Calculated properties

At the r2SCAN meta-GGA level, diaspore (AlHO2) (space group #62) shows a volume of 7.4 Å³ per atom. In experiments on it, the volume is 7.37 Å³/atom (diffraction).
According to r2SCAN meta-GGA, FeIr8 (space group #139) has a volume of 14.0 Å³ per atom.